Calculated properties

Cs2SnGeBr6 (space group Pm) was studied in HSE, where its computed direct gap E_g^dir equals 1.01 eV. As measured, Cs2SnGeBr6 (alloy, Pm-3m) has a band gap of 1.9 eV (diffuse reflectance).
Cs2NaSbF6 (space group Fm-3m, no. 225) was studied in HSE, where its computed direct gap E_g^dir equals 5.68 eV.
intermetallic Ti2Nb3Ni4Ir11 (space group P4/mmm, no. 123) was studied in r²SCAN, where its ΔE_f equals -0.62 eV per atom.
Within r²SCAN, K2FeO4 (potassium iron oxide) (space group C2/m, no. 12) is found to have a net magnetic moment μ of 0.00 μB/atom.